Calculated properties

Experiment gives MnF2 (P42/mnm) an ordered moment of 5.12 μB (for Mn, neutron powder diffraction). optB88-vdW gives rutile-type MnF<sub>2</sub> a m<sub>spin</sub>(Mn) of 4.14 Bohr magnetons.
HSE06+D3 gives Mn3Ta2O8 (space group I41/a) (remark: D3 may have made this false) a m<sub>spin</sub>(Mn) of 4.26 Bohr magnetons.